Simulation summary

[PET-OMat-S (machine-learned potential)] ZrRh2Cu [P4/mmm]: wavenumber of the lowest-lying optical phonon at the Brillouin zone centre (negative if imaginary) = 138.4 1/cm
[MACE-MPA-0 (machine-learned potential)] Ti2ZrZn [P4mm]: bulk elastic modulus = 100 GPa
[HSE06] NiIr5 [#187]: DOS within ~0.2 eV of EF = 0.893 states/eV per atom
[LDA] InGaPAs [#25], -3.6% uniaxial deformation along [001]: computed band gap = 0.42 eV
[PBEsol] Mg2PtAg [#123] (remark: without LO-TO splitting): highest phonon wavenumber at q = 0 (without LO–TO splitting) = 286 1/cm
[PBEsol] In2Au3P5 [#160] (remark: without LO-TO splitting): highest phonon wavenumber at q = 0 (without LO–TO splitting) = 305 1/cm
[PBEsol] CaMg2Bi2 [#164]: direction-averaged lattice contribution to the thermal conductivity at room temperature = 4.172 W/(m K), lattice thermal conductivity perpendicular to the c axis at room temperature = 4.021 W/(m K), c-axis lattice thermal conductivity at room temperature = 4.474 W/(m K), mean κ_lat of the monoisotopic crystal at room temperature = 4.191 W/(m K); vs measured: thermal conductivity 2.9 W/(m K) (polycrystal, 302 K, less the electrons' part), thermal conductivity 2.91 W/(m K) (polycrystal, 295 K, less the electrons' part, measured total less Wiedemann-Franz electronic part)
[PET-OMAD-S (machine-learned potential)] GaTaO4 [Cmmm]: bulk elastic modulus = 198 GPa
[revTPSS] Zr3C2P [#194]: V/N = 14.7 Å3/atom
[r2SCAN] Na2ZnO2 [#139]: V/N = 14.1 Å3/atom
[r2SCAN] Si2N2O [Cmc21]: wavenumber of the lowest-lying optical phonon at the Brillouin zone centre (negative if imaginary) = 184.4 1/cm, direction-averaged lattice contribution to the thermal conductivity at room temperature = 93.80 W/(m K), mean κ_lat of the monoisotopic crystal at room temperature = 95.42 W/(m K)
[PBEsol] monoclinic AlNbO4 [C2/m]: E_f = -2.91 eV atom⁻¹
[HISS] Pb3HgS2Se2 [R3m]: computed band gap = 1.40 eV
[rVV10] Ta2W2O11 [#166]: bulk elastic modulus = 55 GPa
[r2SCAN] TaPt5 [#12], biaxial ε∥ = -3%, (001) plane (remark: without LO-TO splitting): highest phonon wavenumber at q = 0 (without LO–TO splitting) = 194 1/cm
[LDA] Ti2VC2Si [#187]: V/N = 11.0 Å3/atom
[PBEsol] MgTi2Zn [P4mm] (remark: doubtful: two programs disagree under PBEsol): (ρλ)_c = 13.49 10⁻¹⁶ Ω m²
[DD-r2SCANH] caesium hexafluorohafnate [#225]: computed smallest valence-to-conduction band gap at the same k-point = 12.95 eV
[PBEsol] BeMgGe2As4 [I-42m] (remark: without LO-TO splitting): highest phonon wavenumber at q = 0 (without LO–TO splitting) = 517 1/cm
[r2SCAN] Ba2OBrI [#12], keeping the Sr2OBrI lattice (remark: without LO-TO splitting): highest phonon wavenumber at q = 0 (without LO–TO splitting) = 437 1/cm
[LDA (VWN)] CdHg2S3 [I-4m2]: computed band gap = 0.00 eV
[r2SCAN+D3(BJ)] CaBiAsO6 [#149]: εs = 11.1
[PET-MAD-S 1.6 (machine-learned potential)] In3GaAl3As7 [R3m]: E_f = -0.46 eV atom⁻¹
[r2SCAN+D3(BJ)-ATM] Na2LiVS2Se2 [#3]: one-third of the trace of the high-frequency dielectric tensor = 2.755, orientationally averaged refractive index in the long-wavelength limit = 1.660
[r2SCAN+D3(BJ)] beta-gold monoselenide, +1.5% uniaxial deformation along [001]: longest center-to-vertex distance in the Se coordination polyhedron = 2.499 angstrom
[PBEsol] In3Li [#221]: electron MFP at room temperature = 9.648 nm
[PBEsol] Zr2FeZn3 [#166]: polycrystalline shear wave velocity = 2.944 km s⁻¹, Debye temperature from elastic constants = 391.7 K
[mBEEF] infinite-layer SrCuO2, +2.25% uniaxial deformation along [100]: V/N = 13.7 Å3/atom
[vdW-DF3-opt1] carborundum [#136], -1% uniaxial deformation along [100]: elastic strain energy = 1.104 meV per atom, uniaxial stress σ (positive in tension) = -3.058 GPa
[N12] LaHgS2 [#51]: E_f = -0.98 eV atom⁻¹
[HSE06] GaAlB2N4 [#6]: computed band gap = 5.26 eV
[revTPSS] AgSbS [#12]: computed band gap = 0.00 eV